Calculated properties

[r2SCANh] Y4C7 [P21/c]: computed bandgap = 1.29 eV
[DD-r2SCANH with spin-orbit coupling] tetragonal Sr4As2O [I4/mmm, No. 139]: computed bandgap = 2.17 eV
[r2SCANh] monoclinic Sr7Mg16CdP16 [Cm, No. 8]: computed bandgap = 1.89 eV
[HSE06] orthorhombic Hf4InN2 [Cmcm, No. 63]: computed bandgap = 0.00 eV
[an optimally tuned hybrid with spin-orbit coupling] bytízite (Cu3SbSe3): computed bandgap = 1.33 eV; vs experimental value: optical gap = 0.95 eV (roughly, from a Tauc plot for an indirect gap, at room temperature, by optical absorption, on a powder)
[MS2] triclinic CrHf7O16 [P1, No. 1]: computed bandgap = 1.73 eV
[HSE06] MgZrN2 [I41/amd]: computed bandgap = 1.61 eV
[TASK] trigonal BaGeTeO6 [P312, No. 149]: computed bandgap = 4.74 eV
[HSE06] BaS3 [P-421m]: computed bandgap = 2.47 eV; vs experimental value: BaS3 (P-421m): optical gap = 2.6 eV (give or take 0.1, at room temperature, from a Tauc plot of transmittance, on a polycrystalline film)
[HSE06+D3] cubic (NH4)7SbH4(TeBr6)4 [P-43m, No. 215]: computed bandgap = 2.37 eV
[HSE06] Y4PtO4(PO4)3 [P1]: computed bandgap = 2.07 eV
[HSE06] rhombohedral RbLaO2 [R-3m, No. 166]: computed bandgap = 4.86 eV
[HSE06] rhombohedral YBiO3 [R3c, No. 161]: computed bandgap = 4.47 eV; vs experimental value: YBiO3 (defective fluorite-type cubic, Fm-3m): smallest direct gap = 3.6 eV (film, spectroscopic ellipsometry and optical transmission)
[HSE06] cubic ZnSc2O4 [Fd-3m, No. 227]: computed bandgap = 4.89 eV
[HSE06] triclinic Ga15Sn8IrO32 [P1, No. 1]: computed bandgap = 2.12 eV
[r2SCAN] orthorhombic gallium(II) oxide (GaO) [Imm2, No. 44]: computed bandgap = 2.09 eV